## rhombohedral Ga2 S1 Sr2 [R-3m]
DFT-PBEsol results
phonon-limited resistivity at 300 K: 46.7 μΩ cm

## monoclinic Bi1 S4 Sr2 Tl1 [P21/m]
r2SCAN+rVV10 results
density: 5.51 g/cm³
cohesive energy: 4.11 eV/atom

## rhombohedral La1 Na1 S2 [R-3m]
DFT (r2SCAN) results
electronic permittivity: 4.75
lowest optical vibration: 110 cm⁻¹
highest vibration at Γ, with the longitudinal shift: 303 cm⁻¹
frequency of Na in step with its own copies: 139 cm⁻¹

## trigonal BaSi2
anisotropic Eliashberg theory in PBEsol results
superconducting temperature by anisotropic Eliashberg theory: 0.3 K
experiment: superconducting temperature 6.8 K (EuGe2 type, high-pressure-synthesised form)

## tetragonal B8 Ba3 S16 Yb1 [P422]
DFT (r2SCAN) results
computed band gap: 0.15 eV

## rhombohedral C2 Hf1 Ta1 [R-3m]
isotropic Eliashberg theory in r2SCAN results
superconducting temperature by isotropic Eliashberg theory: 3.6 K

## hexagonal Mo1 N4 Nb2 Zr1 [P-6m2]
isotropic Eliashberg theory in PBEsol results
superconducting temperature by isotropic Eliashberg theory: 0.2 K

## hexagonal Nb1 Ni3 [P63/mmc]
DFT-PBEsol results
energy of formation: -0.32 eV/atom
experiment: Nb1 Ni3 (δ): formation enthalpy -130 kJ/mol

## TlBa2YCu2O7 [P4/mmm]
r2SCAN+rVV10 results
net moment: 0.00 μB/atom

## trigonal Li3 N1 Na1 [P-3m1]
r2SCAN+rVV10 results
energy of formation: -0.26 eV/atom

## orthorhombic Al1 Ca1 Cs1 Te3 [Cmcm]
DD-r2SCANH with spin-orbit coupling results
excess of the least direct gap over the band gap by DD-r2SCANH: 0.00 eV

## tetragonal P2 Ru2 Y1 [I4/mmm]
PBEsol, Reuss's bound at 300 K results
Reuss bulk modulus at 300 K by PBEsol: 170.6 GPa

## Pd5Ga3 [Pbam]
a learned potential, at 300 K with vibrations, on a structure that the potential relaxed and DFT didn't results
volume at 300 K with vibrations by a learned potential: 14.46 Å³ per atom
experiment: volume 14.35 Å³/atom (diffraction)

## tetragonal Li3 Pb1 Pd4 [P4/mmm]
phonons alone in PBEsol, at 300 K results
mean free path of electrons at 300 K: 18.8 nm

## monoclinic K2 O3 Th1 [C2/m]
hybrid DFT (HSE06) results
computed least direct gap: 5.27 eV

## TiBr2Cl4 [P1]
r2SCAN+rVV10 with independent particles and HSE06's gap results
electronic permittivity by independent particles: 4.00
spread of the onset of absorption between polarisations: 0.98 eV
limiting solar efficiency of a film 500 nm thick: 16.1 %
absorption coefficient at 589 nm: 0.00 per μm

## orthorhombic Cs2 Ga1 Na1 P2 [Ibam]
vdW-DF3-opt2 results
energy of formation: -0.52 eV/atom

## rhombohedral Be4 Na1 P3 [R-3m]
r2SCAN+rVV10 results
lowest optical vibration: 117 cm⁻¹
highest vibration at Γ, with the longitudinal shift: 688 cm⁻¹
frequency of Na in step with its own copies: 172 cm⁻¹

## monoclinic F2 Mo1 O4 Zn2 [C2]
DFT (r2SCAN) results
electronic permittivity: 4.48

## monoclinic Se2 Th1 [P21/m]
hybrid DFT (HSE06) results
computed least direct gap: 0.88 eV

## orthorhombic In1 S1 [Pnnm]
DFT (r2SCAN) results
energy of formation: -0.71 eV/atom
experiment: formation enthalpy -33 kcal/mol, or -0.716 eV/atom (298 K)

## cubic Ac4 Ir3 [I-43d]
PBEsol, Reuss's bound at 300 K results
Reuss bulk modulus at 300 K by PBEsol: 69.6 GPa

## orthorhombic O6 Pb1 Sr1 Ti2 [Pmc21]
r2SCAN, of the electrons alone, at long wavelengths results
refractive index: 2.435
birefringence: 0.101
experiment: Pb0.5Sr0.5TiO3 (alloy): refractive index 2.27 (film, at 532 nm)

## monoclinic Cu1 Nb1 S5 Sn1 [P21/m]
r2SCAN+rVV10 results
density-of-states mass of the electrons: 1.27 mₑ
electron mass in the lightest direction: 0.26 mₑ
electrons' distance to the next band at their edge: 0.10 eV
density-of-states mass of the holes: 2.71 mₑ
hole mass in the lightest direction: 0.56 mₑ
hole mass in the heaviest direction: 7.82 mₑ